## wz-AlN alloyed with As at an anion fraction of 4.17%, supercell of Al48N46As2, σ_ij = 0 for all components
LDA results
remark: not checked against measurements
lattice constant a: 3.124 Å
lattice constant c: 4.998 Å

## cation-codoped polar orthorhombic HfO2 containing Ca (6.25% of cation sites) and Mo (6.25% of cation sites), zero pressure, one Hf28Ca2Mo2O64 SQS
r2SCAN+rVV10 results
remark: not checked against measurements
lattice constant a: 5.237 Å
lattice constant b: 5.027 Å
lattice constant c: 5.056 Å

## wurtzite BeO containing 4.17 at.% zinc relative to total cations, zero pressure, one Be46Zn2O48 SQS
PBEsol results
remark: not checked against measurements
lattice constant a: 2.715 Å
lattice constant c: 4.410 Å

## wurtzite GaN containing 16.7 at.% boron relative to total cations, (0001) thin film under +3% biaxial strain, one quasirandom Ga40B8N48 supercell
LDA results
remark: not checked against measurements
lattice constant a: 3.140 Å
lattice constant c: 4.913 Å

## hexagonal Pt9Cu3B5 in #189
r2SCAN results
lattice constant a: 9.021 Å
lattice constant c: 2.968 Å

## La-doped polar orthorhombic Hf0.5Zr0.5O2 (Pca2₁) with La on 6.25% of cation sites and charge-compensating vacancies on 1.56% of O sites, (001) thin film under +3% biaxial strain, one quasirandom Hf15Zr15La2O63 supercell
r2SCAN+rVV10 results
remark: not checked against measurements
lattice constant a: 5.440 Å
lattice constant b: 5.218 Å
lattice constant c: 5.028 Å

## Zn-doped wurtzite AlN with 6.25% cation substitution and compensating N vacancies on 2.08% of N sites, zero pressure, one Al45Zn3N47 SQS
HSE06 results
remark: not checked against measurements
lattice constant a: 3.124 Å
lattice constant c: 4.991 Å

## ZrRuSi in P-62m
r2SCAN results
lattice constant a: 6.680 Å
lattice constant c: 3.695 Å
measured: a = 6.684, c = 3.672 Å

## layered hexagonal GaN doped with 20.8 cat% Sc, held flat, zero pressure, one Ga38Sc10N48 SQS
PBEsol results
lattice constant a: 3.400 Å
lattice constant c: 4.588 Å

## polar orthorhombic (Pca21) ZrO2 with Ga on 6.25% of the cation sites and F on 3.12% of the anion sites, stress-free, one quasi-random Zr30Ga2O62F2 cell
r2SCAN results
remark: not checked against measurements
lattice constant a: 5.302 Å
lattice constant b: 5.063 Å
lattice constant c: 5.087 Å

## (001) SrO/BaO superlattice in the rock-salt structure, cation planes per layer: 2 and 2 alternating, stress: 0, space group: P4/nmm, axes: pseudocubic, a ≤ b
r2SCAN+rVV10 results
remark: not checked against measurements
lattice constant a: 5.345 Å
lattice constant b: 5.345 Å
lattice constant c: 5.351 Å
volume per formula unit: 38.22 Å³

## layered hexagonal (held flat) GaN with Lu on 4.17% of the cation sites, stress-free, one quasi-random Ga46Lu2N48 cell
LDA results
remark: not checked against measurements
lattice constant a: 3.305 Å
lattice constant c: 4.658 Å

## CsCl-type AgZn
RPBE results
lattice constant a: 3.228 Å
measured: a = 3.162 Å (CsCl type (B2))

## B33 ZrAl, b > c > a
r2SCAN results
lattice constant a: 3.369 Å
lattice constant b: 10.904 Å
lattice constant c: 4.275 Å
measured: a = 3.353, b = 10.866, c = 4.266 Å (on the paper's own axes)

## Gd-doped polar orthorhombic ZrO2 (Pca2₁) with Gd on 6.25% of cation sites and charge-compensating vacancies on 1.56% of O sites, (111) thin film under -2% biaxial strain, one quasirandom Zr30Gd2O63 supercell
r2SCAN+rVV10 results
remark: not checked against measurements; the polar phase is strongly distorted
lattice constant a: 5.192 Å
lattice constant b: 5.086 Å
lattice constant c: 5.133 Å

## wurtzite Al0.67Sc0.33N co-doped with Ca (4.17% of cation sites) and Si (4.17% of cation sites), zero pressure, one Al28Sc16Si2Ca2N48 SQS
LDA results
remark: not checked against measurements
lattice constant a: 3.260 Å
lattice constant c: 4.961 Å

## rock salt AlN with Mg on 25% of the cation sites and Ti on 25% of the cation sites, stress-free, one quasi-random Al24Mg12Ti12N48 cell
r2SCAN+rVV10 results
remark: not checked against measurements
lattice constant a: 4.158 Å

## ZrO2 (Pca2₁) doped with Sn at 3.12% of the cation sublattice, zero pressure, one Zr31SnO64 SQS
LDA results
remark: not checked against measurements
lattice constant a: 5.215 Å
lattice constant b: 5.015 Å
lattice constant c: 5.032 Å

## cubic rocksalt (B1) AlN with calcium and vanadium substituting 16.7% and 8.33% of the cations, respectively, zero pressure, one Al36Ca8V4N48 SQS
r2SCAN+rVV10 results
remark: not checked against measurements
lattice constant a: 4.222 Å

## wurtzite AlN containing 41.7 at.% lutetium relative to total cations, zero pressure, one Al28Lu20N48 SQS
PBEsol results
remark: not checked against measurements
lattice constant a: 3.372 Å
lattice constant c: 5.124 Å

## polar orthorhombic (Pca21) Hf0.5Zr0.5O2 with Ca on 3.12% of the cation sites and compensating vacancies on 1.56% of the O sites, (111) film at +2% biaxial strain, one quasi-random Zr16Hf15CaO63 cell
r2SCAN results
remark: not checked against measurements
lattice constant a: 5.314 Å
lattice constant b: 5.100 Å
lattice constant c: 5.128 Å

## Li-Sc co-doped h-BN-like ZnO (25% Li, 25% Sc of cation sites), constrained to be planar, zero pressure, one Zn24Li12Sc12O48 SQS
LDA results
remark: not checked against measurements
lattice constant a: 3.444 Å
lattice constant c: 4.304 Å

## wurtzite ZnO containing 25 at.% magnesium relative to total cations, zero pressure, one Zn36Mg12O48 SQS
r2SCAN results
remark: not checked against measurements
lattice constant a: 3.244 Å
lattice constant c: 5.185 Å

## cubic rocksalt (B1) GaN with calcium and tantalum substituting 4.17% and 2.08% of the cations, respectively, zero pressure, one Ga45Ca2TaN48 SQS
PBEsol results
remark: not checked against measurements
lattice constant a: 4.256 Å